Computed values

LiO (P4₂/mnm), -0.8% [100] uniaxial strain; r2SCAN meta-GGA (remark: without LO-TO splitting); highest zone-center phonon 876 cm⁻¹; vs measured: unstrained LiO (P63/mmc): highest zone-centre phonon = 790 cm⁻¹ (powder, Raman)
2H delafossite AgAlO₂, biaxially strained by -0.75% in the (112̄0) plane; GAM (remark: without LO-TO splitting); highest zone-center phonon 743 cm⁻¹; vs measured: unstrained AgAlO2 (3-layer polytype, R-3m): highest zone-centre phonon = 711 cm⁻¹ (powder, Raman)
CsHg₄P₂As (P4/mmm); r2SCAN meta-GGA (remark: without LO-TO splitting); highest zone-center phonon 198 cm⁻¹
cubic NbC; optB88-vdW (remark: without LO-TO splitting); highest zone-center phonon 508 cm⁻¹; vs measured: zone-centre TO phonon = 17 THz (zone-centre optical mode, TO and LO not distinguished)
YCr₂GeSi (I4mm); HSE12s (remark: not the ground state; doubtful; without LO-TO splitting); highest zone-center phonon 348 cm⁻¹
Cd₃ZnS₂Te₂ (P3m1), under 3 GPa pressure; HSE06 hybrid DFT (remark: without LO-TO splitting); highest zone-center phonon 325 cm⁻¹
TaNiAs (P6₃/mmc); r2SCAN meta-GGA (remark: without LO-TO splitting); highest zone-center phonon 358 cm⁻¹
Hf₂TiS₆ (P3̄m1); MACE-MPA-0+D3(BJ) (machine-learned potential) (remark: without LO-TO splitting); highest zone-center phonon 343 cm⁻¹
CaLa₂Au (R3̄m); r2SCAN meta-GGA (remark: without LO-TO splitting); highest zone-center phonon 123 cm⁻¹
NaMg2AlTe4 (I-42m), at 1.5 GPa; DFT (PBEsol) (remark: without LO-TO splitting); highest zone-center phonon 331 cm⁻¹
HgPbS₂ (P4̄m2), under 2 GPa pressure; DFT (PBEsol) (remark: without LO-TO splitting); highest zone-center phonon 266 cm⁻¹
Ir₃In₂Al (P4/mmm), biaxially strained by +3.6% in the (001) plane; HSE06 hybrid DFT (remark: without LO-TO splitting); highest zone-center phonon 351 cm⁻¹
ZrAgCu₄ (F4̄3m); HSE06 hybrid DFT (remark: without LO-TO splitting); highest zone-center phonon 309 cm⁻¹
Ba₃MgO (Pm3̄m); SevenNet-0 (machine-learned potential) (remark: without LO-TO splitting); highest zone-center phonon 143 cm⁻¹
InAsS₄ (I4̄); PET-MAD-S 1.6+D3(BJ) (machine-learned potential) (remark: without LO-TO splitting); highest zone-center phonon 415 cm⁻¹
scheelite SrWO4 (I41/a), -1.6% uniaxial strain along [110]; r2SCAN meta-GGA (remark: without LO-TO splitting); highest zone-center phonon 935 cm⁻¹; vs measured: unstrained SrWO4 (I41/a): highest zone-centre phonon = 921 cm⁻¹ (room-temperature Raman scattering)
K₂MgH₄ (I4/mmm); PET-OMat-S+D3(BJ) (machine-learned potential) (remark: without LO-TO splitting); highest zone-center phonon 1227 cm⁻¹
CuSbN₂ (I4̄2d); DFT (PBEsol) (remark: without LO-TO splitting); highest zone-center phonon 604 cm⁻¹
ZrAgZn₂ (Fm3̄m); HSE06 hybrid DFT (remark: without LO-TO splitting); highest zone-center phonon 211 cm⁻¹
Zn₂Si₂Bi₃Sb (C2); r2SCAN meta-GGA (remark: without LO-TO splitting); highest zone-center phonon 315 cm⁻¹
ZrW₂N₃ (Cm); DFT (PBEsol) (remark: without LO-TO splitting); highest zone-center phonon 627 cm⁻¹
Zr₃Co (Cmcm), sheared by +0.75% between the [010] and [001] axes; r2SCAN meta-GGA (remark: without LO-TO splitting); highest zone-center phonon 217 cm⁻¹
Sc₂InN₃ (P3̄m1); DFT (PBEsol) (remark: without LO-TO splitting); highest zone-center phonon 615 cm⁻¹
Zr₄MoPd (P4/mmm); DFT (PBEsol) (remark: without LO-TO splitting); highest zone-center phonon 215 cm⁻¹